PBE run on Zn4Cu4AsP3 [P-43m, no. 215], biaxially strained by -3% in the (001) plane (remark: doubtful) finished: strain energy per atom = 8.536 meV atom⁻¹
LDA run on Ga2TeS [P4/mmm, no. 123], at 1 GPa finished: average volume per atom = 20 Å3/atom
PBE run on rock-salt HfN, biaxially strained by +2.25% in the (001) plane finished: ρ = 13.11 g/cc, average nearest-neighbor distance = 2.255 angstrom, d_min(N–first shell) = 2.255 angstrom, distance from N to its farthest first-shell neighbor = 2.325 angstrom, out-of-plane strain ε⊥ for the (001) orientation = -0.825 % [measured: unstrained HfN (Fm-3m): density 13840 kg/m³]
PBE run on CuAu-I-type PdMn, sheared by +3.6% between the [100] and [001] axes finished: average nearest-neighbor distance = 2.683 angstrom, d_min(Mn–first shell) = 2.683 angstrom, distance from Mn to its farthest first-shell neighbor = 2.842 angstrom
TPSS run on calcite-type VBO3 finished: largest single-site spin moment (m_max) = 1.864 μB
PBE run on LaMnAl2 [P4/mmm] finished: electronic DOS in a window of about ±0.2 eV centered on the Fermi energy = 0.879 states/eV per atom, Fermi-surface average of vF = 2.755 10⁵ m/s, degree of spin polarisation around EF = -17.49 %, largest single-site spin moment (m_max) = 1.369 μB
PBE run on AgNi [Cmmm, no. 65] finished: formation enthalpy = 0.4 eV atom⁻¹
r2SCAN+rVV10 run on BAlAsSb [Pmm2, no. 25] finished: formation enthalpy = 0.1 eV atom⁻¹
r2SCAN run on Cs2SnI6 [Fm-3m] finished: lowest zone-centre optic mode frequency (negative when imaginary) = 11.79 1/cm
PBEsol run on GeSe [F-43m] finished: energy relative to the R3m phase = 341.2 meV atom⁻¹
PBEsol run on TiZr2HfO8 [I-42m, no. 121] finished: formation enthalpy = -3.4 eV atom⁻¹
SevenNet-0 (machine-learned potential) run on Ba2ZrNbO6 [P4/mmm] finished: single-crystal elastic constant C44 = 64.66 GPa, ν_VRH = 0.287, isotropic aggregate VP = 6.372 km/s, transverse sound velocity vt of the polycrystalline aggregate = 3.481 km/s, θD from elastic constants = 469.4 K
PBE run on double perovskite LaNaCs2Cl6 finished: Hill-averaged shear modulus GH = 8.45 GPa, VRH Young's modulus = 21.69 GPa, single-crystal elastic constant C11 = 32.14 GPa, single-crystal elastic constant C12 = 8.90 GPa, single-crystal elastic constant C44 = 6.82 GPa
PBE run on Zn2CdMg3O6 [Cm, no. 8], +2% biaxial (001) strain at constant perpendicular cell length finished: strain energy per atom = 7.327 meV atom⁻¹, average of the two in-plane principal stresses (tension taken as positive) = 4.613 GPa
PET-OMat-S (machine-learned potential) run on Ga3InSc2N6 [Pm, no. 6] finished: lowest zone-centre optic mode frequency (negative when imaginary) = 41.77 1/cm
PET-OMat-S (machine-learned potential) run on BiAlNb [Cc, no. 9] (remark: without LO-TO splitting) finished: highest phonon wavenumber at q = 0 (without LO–TO splitting) = 301 1/cm
PBE run on NbTaO5 [Pmm2, no. 25], +0.5% [001] uniaxial strain finished: CBM effective mass = 0.62 m0
RPBE run on tetragonal perovskite NbSrO3 [I4/mcm, no. 140] finished: electronic DOS in a window of about ±0.2 eV centered on the Fermi energy = 0.258 states/eV per atom
PBEsol run on 15R-SiC, +1% biaxial (0001) strain at constant perpendicular cell length finished: CBM effective mass = 0.34 m0 [measured: unstrained SiC (15R, R3m): electron mass 1 m_e]
PBE run on ReSSe, nanosheet (remark: doubtful: it includes the strain energy of another functional's geometry) finished: formation enthalpy = -0.3 eV atom⁻¹
LDA run on Ni9Fe2Mn [Cmmm, no. 65], biaxially strained by +1.6% in the (001) plane finished: electronic DOS in a window of about ±0.4 eV centered on the Fermi energy = 0.875 states/eV per atom, degree of spin polarisation around EF = -31.88 %, largest single-site spin moment (m_max) = 3.071 μB
PBE run on ZrTaSiPt [Pmmm, no. 47], at 12 GPa finished: average volume per atom = 16 Å3/atom
HSE06@PBE run on PdSeO3, nanosheet finished: electron affinity χ = 3.7 eV
r2SCAN run on In4CdZnSe8 [C2, no. 5], -0.5% [001] uniaxial strain finished: CBM effective mass = 0.15 m0
PBE run on RuNi6Al [P4/mmm] finished: average volume per atom = 12 Å3/atom
LDA run on AlInN2 [R-3m], +0.75% uniaxial strain along [0001] finished: computed VBM–CBM gap = 2.0 eV [measured: Al0.5In0.5N (alloy, wurtzite, P63mc): optical gap 2.56 eV (film, sputtered on sapphire, degenerate n-type 10^20-10^21 cm-3, Burstein-Moss shifted)]
LDA run on Ga2AlN3 [P3m1], -2.4% uniaxial strain along [11-20] finished: CBM effective mass = 0.24 m0
PET-OMat-S (machine-learned potential) run on W4VSi10 [I4/mmm, no. 139], at 6 GPa finished: average volume per atom = 13 Å3/atom
GFN1-xTB (tight binding) run on SnSi3C2Ge2 [Cm, no. 8] finished: electronic DOS in a window of about ±0.2 eV centered on the Fermi energy = 0.245 states/eV per atom
PBE run on ZnPdSr2Si6 [Cm, no. 8], at 20 GPa finished: computed VBM–CBM gap = 0.0 eV
r2SCAN+rVV10 run on L12 PdFe3 [Pm-3m] finished: average volume per atom = 13 Å3/atom [measured: volume 13.91 Å³/atom (diffraction)]
PBEsol run on fcc Ti, +3% biaxial (110) strain at constant perpendicular cell length finished: electronic DOS in a window of about ±0.2 eV centered on the Fermi energy = 1.762 states/eV per atom, Fermi-surface average of vF = 3.314 10⁵ m/s, strain energy per atom = 20.09 meV atom⁻¹, average of the two in-plane principal stresses (tension taken as positive) = 7.002 GPa